{"formula": "Ta₄Ru₂C₃N₃", "sg": "P-62m", "case": "(10-10) biaxial strain, ε = -1.5%", "xc": "PBE", "volume [Å³/atom]": 10.6}
{"formula": "Si₂N₂O (disilicon dinitride oxide)", "sg": "Cmc2₁", "case": "uniaxial strain ∥ [100]: +1.2%", "xc": "LDA", "lattice constant a [Å]": 8.994, "lattice constant b [Å]": 5.474, "lattice constant c [Å]": 4.837, "density [g/cm³]": 2.795, "mean distance to the nearest neighbour [Å]": 1.666, "shortest distance from Si to its first shell of neighbours [Å]": 1.631, "observed": "Si2N2O (Cmc21): a = 8.891, b = 5.478, c = 4.83 Å (diffraction, on the paper's own axes); unstrained Si2N2O (Cmc21): density 2.8 g/cm³ (theoretical (fully dense) density)"}
{"formula": "Ta₃AlC₂ MAX phase", "case": "(0001) biaxial strain, ε = +2.4%", "xc": "r2SCAN", "lattice constant a [Å]": 3.163, "lattice constant c [Å]": 18.87, "density [g/cm³]": 12.06, "mean distance to the nearest neighbour [Å]": 2.319, "shortest distance from Al to its first shell of neighbours [Å]": 2.848, "longest distance from Al to its first shell of neighbours [Å]": 3.163, "observed": "unstrained Ta3AlC2 (P63/mmc): a = 3.1, c = 19.2 Å (293 K, diffraction), density 12.2 g/cm³ (theoretical density from lattice parameters)"}
{"formula": "LiMgPtSn", "sg": "F-43m", "xc": "LDA", "density of states within about 0.2 eV of the Fermi level [states/eV per atom]": 0.264, "mean Fermi velocity [10⁵ m/s]": 9.852, "shear modulus (Hill average) [GPa]": 48.13, "Young's modulus (Hill average) [GPa]": 125.1, "elastic constant C11 [GPa]": 134.5, "elastic constant C12 [GPa]": 88.69}
{"formula": "Sr₃Co₂O₅Br₂", "sg": "I4/mmm", "xc": "r2SCAN", "density of states within about 0.4 eV of the Fermi level [states/eV per atom]": 0.460, "spin polarisation near the Fermi level [%]": -63.19, "largest spin moment on one atom [μB]": 2.680}
{"formula": "HfSSe", "sg": "P3m1", "xc": "LDA", "hole mass (harmonic mean over directions) [m_e]": 0.255}
{"formula": "cubic RbPbBr3", "sg": "Pm-3m", "xc": "LDA", "hole mass (harmonic mean over directions) [m_e]": 0.114}
{"formula": "Sr₂HfPbO₆", "sg": "C2/m", "case": "at the lattice parameters of Sr₂HfRuO₆", "xc": "LAK", "calculated band gap [eV]": 3.48}
{"formula": "rock-salt magnesium sulfide", "case": "(001) biaxial strain, ε = -1%", "xc": "PET-OMAD-S (machine-learned potential)", "energy relative to the unstrained cell [meV/atom]": 1.853, "mean in-plane stress, positive in tension [GPa]": -1.746}
{"formula": "SnSi2", "sg": "I4/mmm", "xc": "PBE", "remark": "doubtful: it includes the strain energy of another functional's geometry", "energy relative to the I41/amd structure [meV/atom]": 106.3}
{"formula": "ordered Hf₁.₅Zr₁.₅Al₃C₅", "sg": "P-3m1", "xc": "PET-OMAD-S (machine-learned potential)", "elastic constant C44 [GPa]": 167.8, "Poisson's ratio (Hill average)": 0.198, "longitudinal speed of sound in a polycrystal [km/s]": 7.521, "transverse speed of sound in a polycrystal [km/s]": 4.614, "elastic Debye temperature [K]": 664.5}
{"formula": "ordered Si₀.₅Sn₀.₅", "sg": "R-3m", "case": "(11-20) biaxial strain, ε = -1%", "xc": "PBEsol", "remark": "without LO-TO splitting", "highest zone-center phonon frequency [cm-1]": 455}